Simulation summary

[HSE06 hybrid DFT] Al2PSbO8 [Cmmm]: calculated band gap Eg = 4.0 eV
[AM05] ordered MgS0.5Te0.5 [No. 160], +4.5% biaxial strain in the (0001) plane, other dimensions held: calculated band gap Eg = 1.5 eV
[r2SCAN meta-GGA] ordered AlAs0.5P0.5 [No. 160]: calculated band gap Eg = 1.7 eV
[TASK] Au2ZnSiS4 [No. 31], -1.2% biaxial strain in the (001) plane: calculated band gap Eg = 2.6 eV
[DFT-LDA] Ir4Ni [No. 166], -3% biaxial strain in the (0001) plane: calculated band gap Eg = 0.0 eV
[DFT (PBEsol)] Zn7S3Te4 [Imm2], +4.5% shear strain between [001] and [100]: calculated band gap Eg = 0.6 eV
[rSCAN] MgNiZn [No. 74]: calculated band gap Eg = 0.0 eV
[DFT-LDA] ZrAs2O6F2 [No. 164], at 6 GPa: calculated band gap Eg = 3.6 eV
[HSE06 hybrid DFT] tetragonal PtS, -2.4% biaxial strain in the (110) plane, other dimensions held: calculated band gap Eg = 1.8 eV; vs expt.: unstrained PtS (tetragonal, B17, P42/mmc): optical gap 0.8 eV (polycrystal)
[PBEsol+DMFT] LaCoH6 [R-3m], -0.5% biaxial strain in the (0001) plane: calculated band gap Eg = 1.5 eV
[HSE03] LuTeCl [No. 129]: calculated band gap Eg = 1.1 eV
[HSE06 hybrid DFT] Ti2VGe2Si4 [No. 21]: calculated band gap Eg = 0.0 eV
[optB88-vdW] Cd2Pb2S3Te [R3m]: calculated band gap Eg = 0.6 eV
[GW (G0W0@r2SCAN)] Na2H2S [No. 15]: calculated band gap Eg = 5.9 eV
[PBE0] Mg3BN3 [P4/mmm], +1.2% shear strain between [110] and [001]: calculated band gap Eg = 2.0 eV
[HSE06 hybrid DFT] FrAlTe2 [No. 194]: calculated band gap Eg = 1.3 eV
[HSE06 hybrid DFT] half-Heusler HfPtGe [No. 216], at 15 GPa: calculated band gap Eg = 1.7 eV
[DFT-LDA] Sr2HfZrO6 [No. 6]: calculated band gap Eg = 3.6 eV
[HSE06 hybrid DFT] ordered Sn0.4Si0.4Ge0.2 [No. 8]: calculated band gap Eg = 0.6 eV
[HSE06 hybrid DFT] WCo2 [No. 63]: calculated band gap Eg = 0.0 eV
[DD-RSH-CAM] Rb2NaP [No. 194], -1.5% biaxial strain in the (0001) plane: calculated band gap Eg = 1.2 eV
[r2SCAN meta-GGA] SnMoS4 [No. 8]: calculated band gap Eg = 0.0 eV
[TASK] InAl3As2SbP [No. 6]: calculated band gap Eg = 1.7 eV
[HSE06 hybrid DFT] YTaN2O [No. 42]: calculated band gap Eg = 2.5 eV; vs expt.: YTaN2O (alloy, Pnma): band gap 2.1 eV (diffuse reflectance)
[PBEsol0] BaYS2F [No. 123]: calculated band gap Eg = 3.5 eV
[AM05] SrMg2Sb2O8 [No. 148]: calculated band gap Eg = 2.0 eV
[HSE06 hybrid DFT] CaLa2GeO [No. 123]: calculated band gap Eg = 0.0 eV
[HSE06 hybrid DFT] MnNi2CuN [No. 123] (remark: not the ground state): calculated band gap Eg = 0.0 eV
[HSE06 hybrid DFT] Mg2CdZn2S5 [No. 119], -1.5% biaxial strain in the (001) plane: calculated band gap Eg = 3.4 eV
[r2SCAN+rVV10] ZrIBr2 [Ama2]: calculated band gap Eg = 0.0 eV
[DD-RSH-CAM] Cu2ZnI4 [No. 121]: calculated band gap Eg = 4.2 eV; vs expt.: Cu2ZnI4 (I-42m): band gap 3.1 eV (film, optical absorption)
[HISS] TaW3Mo4 [No. 47]: calculated band gap Eg = 0.0 eV